First-principles data

DFT (r2SCAN) predicts that Cr4AgZnSe8 (chromium silver zinc selenide) in F-43m has a V/N of 21.3 Å³ per atom. rVV10 predicts that a free-standing 2D crystal of Zr2HfS3Se3 in R3 (3 layers) has an energy of cleavage of 0.40 J m-2. HSE12s predicts that the (101) surface plane of ZrNbN (zirconium niobium nitride) in P4/nmm (9.1 Å film) has a computed energy band gap of 0.00 eV. PBEsol+SOC predicts that KSmPdO3 in C2/m has a net spin moment of 0.83 μB per atom. PET-OMAD-S (machine-learned potential) predicts that intermetallic LaGaAl3 in I4mm has a Voigt–Reuss–Hill shear modulus of 17.63 GPa, a polycrystalline Young's modulus (Hill) of 48.73 GPa, a C11 of 83.51 GPa, a C12 of 62.63 GPa, a C13 of 55.47 GPa and a C33 of 109.4 GPa. DFT (r2SCAN) gives a (001)-oriented intermetallic BaIr2 surface in P4332 (5.0 Å film) a ⟨dNN⟩ of 2.640 Å, a slab thickness d between the centres of the outermost atoms of 4.026 Å and a shortest nearest-neighbor distance of 2.322 Å. WC gives Ti6ZnAs2 in P31m a N(E) within ~0.4 eV of EF of 0.809 states/eV per atom. BEEF-vdW predicts that the (010) surface plane of Li2NbO3 (lithium niobium oxide) in C2/m (8.8 Å film) has a computed Eg^dir of 1.620 eV. r2SCAN+rVV10 gives Se substituting for S (4-fold site) in BaCo2S3 in Cmcm (1 in 12) a N(E) within ~0.4 eV of EF of 0.450 states/eV per atom, a spin polarisation near the Fermi level of -60.68 %, a total magnetization of the cell of 23.83 μB and a largest atomic spin magnetic moment of 2.343 μB. DFT (r2SCAN) predicts that Au substituting for Zn (next to 4 Se) in HgZnSeTe in P-4m2 (1 in 8) has a ΔE_sub of 2.13 eV. HISS predicts that a (010)-oriented CuY6Se3S2 surface in C2/m (5.9 Å film) has a N(E) within ~0.2 eV of EF of 0.531 states/eV per atom. v2-sregTM predicts that a (100)-cut slab of intermetallic Ni2InSn2 (about 9 Å thick ({100} on the underlying tetragonal axes), with Bi for the outermost Sn) (remark: doubtful) has a N(E) within ~0.2 eV of EF of 0.508 states/eV per atom. HSE06+D3(BJ) predicts that a neutral missing Sn atom (site 5 of 5) in Mg3Sn5O8 (magnesium tin oxide) in Pm (32-atom cell) (remark: doubtful) has a computed largest gap near EF of 0.620 eV. DFT (PBEsol) predicts that a neutral H interstitial defect in intermetallic HfRh2Zn in Fm-3m (32-atom cell) has a N(E) within ~0.4 eV of EF of 0.334 states/eV per atom. hybrid DFT (HSE06) gives the (100) surface of Mn3P in I-4 (8.8 Å film) a computed energy band gap of 0.00 eV. Experimentally, bulk Mn3P (I-4) has a band gap of 0 eV (a metal, no gap). hybrid DFT (HSE06) gives a (110)-oriented ordered Mg0.2Cd0.8O surface in I4/mmm (4.6 Å film) a computed Eg^dir of 2.071 eV. r2SCAN+rVV10 predicts that the (10-10) surface of Sc2RhGa3 in P63/mmc (9.1 Å film) has a work function of 3.59 eV. DFT (r2SCAN) predicts that an O-for-Ge substitution (next to 3 Ge and 1 Sn) in Sn5Ge3Si4 in P3m1 (1 in 9) has a ΔE_sub of 0.01 eV. TM predicts that the (10-10) surface plane of WTiC2 (tungsten titanium carbide) in P31m (5.9 Å film) has a computed energy band gap of 0.00 eV. DFT (r2SCAN) gives a neutral missing Ga atom (site 1 of 5) in Ga5In2P6As in P1 (42-atom cell) (remark: doubtful: the moment doesn't fit the electron count, so bands are partly filled on this k-mesh) a computed largest gap near EF of 1.448 eV and a computed energy gap between occupied and unoccupied states of 0.000 eV. DFT (PBEsol) predicts that a (010)-oriented intermetallic TiCo6Al5 surface in Cmmm (18.1 Å film) has a γ_surf of 2.20 J m-2. PBEsol+DMFT gives a Mo-for-Sc substitution in Sc2AsSe in P63/mmc (1 in 16) a maximum dynamically screened moment of a d shell in the paramagnetic state of 0.202 μB and a largest unscreened (instantaneous) d-shell local moment of 1.782 μB. DFT (PBEsol) gives a W-for-vanadium substitution (next to 4 Pt and 10 V) in intermetallic V7Pt in I4/mmm (1 in 28) a ΔE_sub of 0.15 eV. DFT (r2SCAN) gives a neutral missing Ta atom in Ti2TaW2N5 (titanium tantalum tungsten nitride) in P3m1 (40-atom cell) a N(E) within ~0.4 eV of EF of 0.405 states/eV per atom. DFT (r2SCAN) predicts that a (10-10)-oriented intermetallic ZrAgAl surface in P-62m (11.7 Å film) has a work function of 3.69 eV. r2SCAN+rVV10 gives ordered Sn0.25Ge0.75Se0.875Te0.125 in Cm a cell parameter a of 9.287 Å, a lattice parameter b of 7.821 Å and a lattice constant c of 12.01 Å. r2SCAN+rVV10 gives Co substituting for Ga in a sheet of InGaSTe (1 in 9) (remark: doubtful: the moment doesn't fit the electron count, so bands are partly filled on this k-mesh) a total magnetization of the cell of 3 μB and a largest atomic spin magnetic moment of 2.388 μB. DFT (PBEsol) gives the (010) surface of In2O3 in Pbcn (11.1 Å film) a γ_surf of 1.43 J m-2. hybrid DFT (HSE06) predicts that the (010) surface of LaAu3Ge in Cm (6.5 Å film) (remark: doubtful: it includes the strain energy of another functional's geometry) has a γ_surf of 0.99 J m-2. BEEF-vdW predicts that Ca2CdSb2 (calcium cadmium antimonide) in Cmc21 (remark: doubtful: it includes the strain energy of another functional's geometry) has an enthalpy of formation of -0.77 eV atom⁻¹. HISS+SOC gives Ru2ZnAl3 in P4/mmm a computed energy band gap of 0.00 eV. PET-OMat-S (machine-learned potential) gives TiMoSi (titanium molybdenum silicide) in P-62m an enthalpy of formation of -0.60 eV atom⁻¹.